Calculated properties

r2SCAN+D4 predicts that Bi2Sb2Br3Cl (Pm) has a computed band gap of 0.86 eV.
r2SCAN predicts that Zn$_6$SnO$_8$ (Fm$\bar{3}$m) has a computed band gap of 1.74 eV.
r2SCAN+rVV10 predicts that C15 LuAl$_2$ has a computed band gap of 0.00 eV. In experiments on it, the band gap is 0 eV (C15 (Cu2Mg type), a metal, no gap).
r2SCAN+rVV10 gives CrVO4-type TlPO$_4$ a computed band gap of 1.46 eV.
HSE06 predicts that LiLuO$_2$ (R$\bar{3}$m) has a computed band gap of 6.10 eV.
r2SCAN+rVV10 predicts that RbCl$_5$ (I4/mmm) has a computed band gap of 2.71 eV.
HSE06 gives RbSeO$_2$F (Pc) a computed band gap of 3.81 eV.
GW (G0W0@r2SCAN) gives chalcopyrite CdSiAs$_2$ a computed band gap of 1.49 eV. As measured, it has a band gap of 1.6 eV.
HSE06 predicts that SrHF (Pnma) has a computed band gap of 5.64 eV.
PBEsol predicts that SrSnGe (P3m1) has a computed band gap of 0.00 eV.
HSE06 predicts that Li$_4$ZnWN$_4$ (Pmmn) has a computed band gap of 4.20 eV.
DD-RSH-CAM with spin-orbit coupling gives HgSiF$_6$ (R$\bar{3}$) a computed band gap of 9.01 eV.
HSE06 with spin-orbit coupling gives alpha-ZrNCl (Pmmn) a computed band gap of 2.92 eV. Experimentally, ZrNCl (R-3m) has a band gap of 2.5 eV.
r2SCAN+rVV10 predicts that ordered W$_{0.5}$Mo$_{0.5}$S$_2$ (Cm) has a computed band gap of 0.00 eV. In experiments on W0.5Mo0.5S2 (alloy, P63/mmc), the band gap is 1.4 eV (photoluminescence at ambient conditions).
HSE06 predicts that CaTh(AsO$_4$)$_2$ (I$\bar{4}$m2) has a computed band gap of 6.06 eV.
HSE06 gives SrBeSiO4 (I-4) a computed band gap of 6.95 eV.